DFT results

Cu6SbVTe8 (P-4m2) / MACE-MPA-0 (machine-learned potential) / enthalpy of formation -0.10 eV/atom
RuAuCd2In2 (P4/mmm) / GGA-PBEsol / Hill-averaged shear modulus GH 20.38 GPa / Young's modulus E in the Hill approximation 56.69 GPa / elastic constant C11 118.7 GPa / elastic constant C12 69.89 GPa / elastic constant C13 73.52 GPa / elastic constant C33 106.5 GPa
Pd4AuCuSn2 (Pmmm), -1.5% biaxial strain in the (001) plane / r²SCAN / cell parameter a 3.887 angstrom / cell parameter along the b axis 3.942 angstrom / c 8.365 angstrom / calculated density 11.96 g/cm^3 / average nearest-neighbour interatomic distance 2.769 angstrom / distance from tin to the closest atom in its first coordination shell 2.765 angstrom
BaZn2Si (P6_3/mmc, no. 194) / HSEsol / DOS within ~0.2 eV of EF 0.351 states/eV per atom / total energy with respect to the R3m structure 21.17 meV/atom
Ag7Cu (Fm-3m, no. 225) / HSE (remark: doubtful: it includes the strain energy of another functional's geometry) / enthalpy of formation 0.06 eV/atom
SrGa6 (Pm-3m, no. 221) / r²SCAN / calculated density 4.108 g/cm^3 / average nearest-neighbour interatomic distance 2.597 angstrom / cell parameter a 5.892 angstrom / average of the 24 shortest interatomic distances from the Sr site 4.323 angstrom
CTe2 (Pnma) / rVV10 (remark: without LO-TO splitting) / highest phonon wavenumber at q = 0 (without LO–TO splitting) 1051 cm^-1
MoO3-II (P2_1/m, no. 11), +3% [100] uniaxial strain / rev-vdW-DF2 / cell volume per atom 12.9 Å^3/atom [observed: unstrained MoO3 (Pnma): volume = 12.69 Å³/atom (diffraction)]
Cd4HgZnSe6 (P3m1, no. 156) / PET-OMAD-S (machine-learned potential) / cell volume per atom 27.3 Å^3/atom
Ba2Pt2Au2BiAsSn2 (Pm) / GGA-PBEsol (remark: doubtful) / DOS within ~0.2 eV of EF 0.325 states/eV per atom
Sr3NiO4 (Pm-3m, no. 221), using the Sr3PbO4 cell parameters / r2SCAN+rVV10 (remark: doubtful) / average electron effective mass 1.32 m0
Sc2MnNi (P4/mmm, no. 123) / r²SCAN / calculated density 4.893 g/cm^3 / average nearest-neighbour interatomic distance 2.785 angstrom / cell parameter a 3.235 angstrom / c 6.601 angstrom / average of the 8 shortest interatomic distances from the Mn site 2.898 angstrom